| compound | space group | system | method | remark | result | observed |
|---|---|---|---|---|---|---|
| NiWMoAl | F-43m | - | LDA | - | D(E) averaged from about 0.2 eV below to about 0.2 eV above E_F 0.837 states/eV per atom; ⟨v_F⟩ 3.107 10⁵ m/s | - |
| PtGe | P63/mmc | on the lattice of PtSn | PBEsol | - | D(E) averaged from about 0.2 eV below to about 0.2 eV above E_F 0.535 states/eV per atom; ⟨v_F⟩ 6.749 10⁵ m/s; unscreened plasma energy averaged over polarisation directions 6.409 eV; intraband plasma frequency ω_p (E ∥ ab) 6.782 eV; intraband plasma frequency ω_p (E ∥ c) 5.589 eV; direction-averaged ρλ 9.478 10⁻¹⁶ Ω m² | - |
| Zr3Hf | Pm-3m, No. 221 | - | PBE | - | D(E) averaged from about 0.2 eV below to about 0.2 eV above E_F 1.365 states/eV per atom; ⟨v_F⟩ 4.721 10⁵ m/s | - |
| TaMoCAs | P3m1, No. 156 | - | RPBE | - | D(E) averaged from about 0.2 eV below to about 0.2 eV above E_F 0.381 states/eV per atom; ⟨v_F⟩ 3.107 10⁵ m/s | - |
| yttrium hexaboride | Pm-3m, No. 221 | P = 10 GPa | r²SCAN | - | D(E) averaged from about 0.2 eV below to about 0.2 eV above E_F 0.112 states/eV per atom | - |
| MgCNi3 | Pm-3m | - | LDA | - | D(E) averaged from about 0.2 eV below to about 0.2 eV above E_F 0.844 states/eV per atom | - |
| PtCu2Al | Fm-3m, No. 225 | at the lattice parameters of ZrCu2Al | r2SCAN+rVV10 | - | D(E) averaged from about 0.2 eV below to about 0.2 eV above E_F 0.337 states/eV per atom; ⟨v_F⟩ 10.15 10⁵ m/s | - |
| B2 ScRu | Pm-3m | - | PBE | - | D(E) averaged from about 0.2 eV below to about 0.2 eV above E_F 0.935 states/eV per atom; ⟨v_F⟩ 5.156 10⁵ m/s | - |
| AlMoC2 | P-6m2, No. 187 | - | PBE | - | D(E) averaged from about 0.2 eV below to about 0.2 eV above E_F 0.240 states/eV per atom; ⟨v_F⟩ 7.502 10⁵ m/s | - |
| Li2CGe | P6_3/mmc, No. 194 | - | AM05 | doubtful | D(E) averaged from about 0.2 eV below to about 0.2 eV above E_F 0.385 states/eV per atom | - |
| epsilon-hafnium dihydride | I4/mmm, No. 139 | under biaxial strain of -1.6% in the (001) plane | RPBE | - | D(E) averaged from about 0.2 eV below to about 0.2 eV above E_F 0.242 states/eV per atom; ⟨v_F⟩ 3.799 10⁵ m/s; energy relative to the unstrained structure 3.038 meV per atom; average in-plane normal stress (+ tensile, − compressive) -2.227 GPa | - |
| SrPd2Ge2 | I4/mmm, No. 139 | - | r²SCAN | - | D(E) averaged from about 0.2 eV below to about 0.2 eV above E_F 0.524 states/eV per atom | - |
| body-centered tetragonal indium | - | uniaxial strain ∥ [100]: +3%, transverse dimensions constant | AM05 | - | D(E) averaged from about 0.2 eV below to about 0.2 eV above E_F 0.450 states/eV per atom; ⟨v_F⟩ 14.91 10⁵ m/s; unscreened plasma energy averaged over polarisation directions 10.53 eV; direction-averaged ρλ 7.116 10⁻¹⁶ Ω m²; σ (uniaxial, tension positive) 1.085 GPa | unstrained In (I4/mmm): plasma energy 10.9 eV (unrestricted Drude plus two-Lorentz fit) |
| C15 CaPd2 | - | - | vdW-DF-C09 | - | D(E) averaged from about 0.2 eV below to about 0.2 eV above E_F 0.535 states/eV per atom | - |
| HfZrC2 | I4_1/amd, No. 141 | - | AM05 | - | D(E) averaged from about 0.2 eV below to about 0.2 eV above E_F 0.140 states/eV per atom | - |
| AgLi | I4_1/amd, No. 141 | - | r²SCAN | - | D(E) averaged from about 0.2 eV below to about 0.2 eV above E_F 0.311 states/eV per atom; ⟨v_F⟩ 9.197 10⁵ m/s | - |